Simulation summary

[DFT-HSE06] Rb2ThIrO6 (space group R3): calculated bandgap energy = 2.12 eV
[DFT-HSE06] CaSe (calcium selenide) (space group P63/mmc, hexagonal): calculated bandgap energy = 3.20 eV [experimental value: CaSe (NaCl type, Fm-3m): band gap = 3.85 eV (single crystal, 2 K, indirect, X conduction band to Gamma valence band)]
[DFT-r2SCAN] CuIr2O5 (copper iridium oxide) (space group C2/c, monoclinic): calculated bandgap energy = 0.00 eV
[r²SCAN+rVV10] BiSc3Te6 (bismuth scandium telluride) (space group P21/m, monoclinic) (remark: without spin-orbit coupling): calculated bandgap energy = 0.20 eV
[r²SCAN+rVV10] LaGeNbSe5 (space group P1, triclinic): calculated bandgap energy = 0.00 eV
[DFT-HSE06] La2YRuO6 (space group P21/c): calculated bandgap energy = 2.06 eV
[DFT-r2SCAN] K3Mn4Ta3O17 (potassium manganese tantalum oxide) (space group P3m1, trigonal): calculated bandgap energy = 1.82 eV
[DFT-HSE06] tetragonal LiYO2 (space group I41/amd): calculated bandgap energy = 5.91 eV
[DFT-r2SCAN] Mn3Al2Si (manganese aluminum silicide) (space group C2/m, monoclinic), nonmagnetic calculation: calculated bandgap energy = 0.00 eV
[DFT-r2SCAN] Sc2RhO5 (scandium rhodium oxide) (space group Pmn21, orthorhombic): calculated bandgap energy = 0.00 eV
[DFT-r2SCAN] LiVTe2 (lithium vanadium telluride) (space group C2/m, monoclinic): calculated bandgap energy = 0.00 eV
[DFT-r2SCAN] Al2SiO5 (space group C2/m, monoclinic): calculated bandgap energy = 5.53 eV [experimental value: Al2SiO5 (Pnma): band gap = 9.1 eV (single crystal, XPS valence edge plus core-level electron energy loss onset)]
[DFT-HSE06] NaTl3Lu2Mn2Sc2S10 (space group P3m1, trigonal): calculated bandgap energy = 1.82 eV
[r²SCAN+rVV10] Mg5CrAs4 (magnesium chromium arsenide) (space group C2/m, monoclinic): calculated bandgap energy = 0.82 eV
[r²SCAN+rVV10] Ge2Sb4Se3 (space group R-3m, rhombohedral): calculated bandgap energy = 0.00 eV
[DFT-HSE06] Mg6Mo2O9 (magnesium molybdenum oxide) (space group P-31m, trigonal): calculated bandgap energy = 3.64 eV
[DFT-HSE06] LiNbO3-type ZnSnO3 (space group R3c): calculated bandgap energy = 3.15 eV [experimental value: band gap = 3.4 eV]
[DFT-HSE06] SiBI7 (space group R3, rhombohedral): calculated bandgap energy = 3.56 eV
[DFT-HSE06] P2ON2F2 (space group Fdd2, orthorhombic): calculated bandgap energy = 6.73 eV
[DFT-r2SCAN] Ti-V-Ga compound TiV5Ga2 (space group P42/mcm, tetragonal): calculated bandgap energy = 0.00 eV
[DD-RSH-CAM with spin-orbit coupling] Ag2SeO3 (space group P21/c, monoclinic): calculated bandgap energy = 4.50 eV [experimental value: band gap = 3.72 eV (powder, diffuse reflectance)]
[DFT-HSE06] MgGeO3 perovskite (space group Pnma, orthorhombic): calculated bandgap energy = 4.94 eV [experimental value: MgGeO3 (Pbca): optical gap = 5.68 eV (polycrystal, 295 K, diffuse reflectance)]
[DFT-HSE06] LaYO3 (lanthanum yttrium oxide) (space group Ibca, orthorhombic): calculated bandgap energy = 4.82 eV
[DFT-r2SCAN] In3O4 (indium oxide) (space group Cc, monoclinic), nonmagnetic calculation: calculated bandgap energy = 0.00 eV
[DFT-HSE06] Li6Mn2ON2S (space group P-1, triclinic): calculated bandgap energy = 0.00 eV
[DFT-HSE06] Mg3VO4 (magnesium vanadium oxide) (space group P2/c, monoclinic): calculated bandgap energy = 3.38 eV
[HSEsol] Fr2AgBiBr6 (space group Fm-3m): calculated bandgap energy = 2.00 eV
[DFT-r2SCAN] Zr2CN (space group R-3m, rhombohedral): calculated bandgap energy = 0.00 eV
[r²SCAN+rVV10] Fe4SnSe3S2 (space group P1, triclinic): calculated bandgap energy = 0.00 eV
[DFT-r2SCAN] Cu6ZnO8 (space group Fm-3m): calculated bandgap energy = 0.00 eV
[DFT-r2SCAN] TbTiVN4 (space group Pna21) (remark: 4f levels left out): calculated bandgap energy = 1.65 eV
[DFT-HSE06] BiAsTeSe2 (space group R3m, rhombohedral): calculated bandgap energy = 0.69 eV